First-principles data

vdW-DF3-opt2 gives Sr2AuN (No. 160) a directionally averaged hole effective mass (harmonic mean) of 2.884 m0.
Experimentally, MnAl (P4/mmm) has a = 2.773, c = 3.608 Å (powder, synchrotron X-ray diffraction). r2SCAN gives τ-manganese aluminum a unit-cell parameter a of 2.721 Å and a unit-cell edge length c of 3.623 Å.
WC gives Fe14CoNi (No. 139) a total magnetic moment per atom of 2.15 μB/atom.
r2SCAN gives a (010) film of Hf2ZrIn3 (about 13 Å thick ({110} on the underlying tetragonal axes), with Sn for the outermost In) a vacuum work function of 3.71 eV.
HISS gives TiIr2Ga (No. 123) a N(E) within ~0.4 eV of EF of 0.264 states/eV per atom.
HISS predicts that As substituting for Se in GaPSe4 (P-42c) (1 in 32) has a computed widest DOS gap near the Fermi level EF of 1.217 eV, a computed E_gap (HOMO-LUMO) of 1.207 eV, a total spin moment per cell of 1 Bohr magnetons and a maximum local spin moment of 0.220 Bohr magnetons.
rVV10 gives WMoS3Se (No. 10) (remark: doubtful) an effective mass of electrons of 0.63 m0.
HSE06 predicts that the (110) surface of CaCuAs (No. 109) (film thickness 7.2 Å) has an EA of 3.39 eV.